Computed values

At the r²SCAN level, the (01-11) surface of CaBeSbH in P3m1 (remark: may be polar) shows a surface energy of 0.7 J/m2.
At the the RPA on the volume (on PBEsol's orbitals) level, NaLiV2O6 in C2/c shows a RPA equilibrium volume of 13.41 A^3/atom. In experiments on it, the volume is 13.27 Å³/atom (diffraction).
At the r²SCAN level, Ca2P2Se6 in P2_1/c shows a ρ of 4.04 g/cm³, an energy relative to competing phases of -83 meV/atom and an atomisation energy per atom of 3.67 eV per atom.
At the r2SCAN+rVV10 level, RhPS in P2_13 shows an atomic volume of 15 A^3/atom.
According to r2SCAN+U, Cs2MnF5 in P4/mmm has a largest site-resolved magnetic moment of 3.29 Bohr magnetons, a Js of 0.00 T and an E(lowest non-FM order) − E(FM) of -38 meV per magnetic atom.
According to r²SCAN, TbPtCdIn4 in P4/mmm has an atomic volume of 23 A^3/atom.
According to GGA-PBEsol, the (10-11) face of V3Cr2Ga in P-3m1 (non-spin-polarized) has a surface energy of 3.0 J/m2.
At the HSE06 fit to orders, Monte Carlo level, α-iron trifluoride (transition: Néel) shows a Néel point from a fit to magnetic orders with the HSE06 hybrid functional of 354 K. As measured, it has a Néel temperature of 362 K (Mossbauer spectroscopy).
According to r²SCAN, the (110) face of Cu2SiSe3 in Cc has a surface energy of 0.4 J/m2.
According to r2SCAN+rVV10, CuZn2AlTe4 in I-42m has a formation enthalpy of -0.5 eV per atom.
At the DD-r2SCANH with spin-orbit coupling level, MgZn3O4 in Cm shows a theoretical E_gap of 4.2 eV. In the lab, Mg0.25Zn0.75O (alloy, wurtzite, P63mc) shows a band gap of 3.8 eV (film, 300 K, optical absorption).
According to r²SCAN, double perovskite Sr2ZnTeO6 in I4/m has a ρ of 6.15 g/cm³, an energy relative to competing phases of 6 meV/atom and an atomisation energy per atom of 4.66 eV per atom.
At the r²SCAN level, HgAu2SiSe2S2 in C2 shows a magnetic moment per atom of 0.0 μ_B/atom.
At the r²SCAN level, Nd2Mn3Cu9As7 in P-6 shows a shear modulus of 45 GPa and an E of 117 GPa.
According to r2SCAN+rVV10, manganese monoxide in I-4m2 has a theoretical E_gap of 0.4 eV. In experiments on MnO (Fm-3m), the band gap is 4.13 eV (powder, UV-vis spectroscopy).
According to r²SCAN, HfZrSb in Pnma has a shear modulus of 53 GPa and an E of 139 GPa.
At the HSE level, magnesium thiochromite in Fd-3m shows a theoretical direct gap Eg^dir of 2.86 eV.
According to r²SCAN, the (40-3) face of HfNb6Mo2 in C2/m has a work function of 4.6 eV.
At the AFQMC on the volume (with the RPA's size correction) level, β-NaFeO2-type zinc germanium nitride shows a bulk modulus from auxiliary-field quantum Monte Carlo of 182.3 GPa, an AFQMC atomic volume of 11.46 A^3/atom and an auxiliary-field quantum Monte Carlo correction to the volume of 1.0 %. As measured, it has a volume of 11.40 Å³/atom (diffraction).
According to the RPA on formation and cohesion (on r2SCAN's orbitals), magnesium orthogermanate in Fd-3m has a cohesive energy E_coh from ACFDT-RPA of 5.00 eV per atom and a formation energy from exact exchange plus RPA correlation (EXX+RPA) of -2.65 eV per atom.
According to r²SCAN, La4Ni3Ge in Amm2 has a formation enthalpy of -0.4 eV per atom.
According to r²SCAN, NbSi in Cmcm has a ρ of 6.55 g/cm³, an energy relative to competing phases of 41 meV/atom, an atomisation energy per atom of 6.16 eV per atom and a DOS(EF) of 0.51 per eV per atom.
According to evGW0 from r2SCAN, zirconium diphosphate in Pnnm has a minimum vertical QP gap in eigenvalue-only self-consistent GW with fixed W (evGW0) of 8.16 eV.
At the HSE level, silicon phosphide in C2/m shows a theoretical E_gap of 1.6 eV. As measured, SiP (Cmc21) has a band gap of 1.71 eV.